Crystal	Symmetry	Case	Theory	Result	experiment
Ba5PtAuAl18	P4/nmm, No. 129	-	r2SCAN meta-GGA	bulk modulus 60 GPa	-
BaLuCuSe3	Cmcm, No. 63	H interstitial	the study of a defect (r2SCAN, against HSE06's band edges)	defect formation energy at mid-gap under the most favorable growth conditions 2.00 eV; formation energy of interstitial H⁺ with the Fermi level at the valence band maximum 1.11 eV	-
příbramite (CuSbSe2)	Pnma	-	HSE06 hybrid DFT	computed energy gap 0.7 eV	optical gap = 1.04 eV (taken as an indirect gap, at an unstated temperature, by diffuse reflectance, on a powder)
In2Se3	P-3m1, No. 164	-	HSE06 hybrid DFT	computed energy gap 0.6 eV	In2Se3 (alpha (3R), rhombohedral layered, R3m): band gap = 1.25 eV (300 K, scanning tunnelling spectroscopy)
Ca4LaAsTe4	I4/m	-	HSE06 hybrid DFT	computed energy gap 1.4 eV	-
RbWO3	Fd-3m	-	r2SCAN+rVV10	volume per atom 15 Å³ per atom	-
Ca7BiCu16O32	P-4, No. 81	-	r2SCAN+U	formation enthalpy -1.4 eV atom⁻¹	-
Hf7N7Te3	P-6m2, No. 187	-	DFT (PBEsol)	magnetic moment 0.0 μ_B/atom	-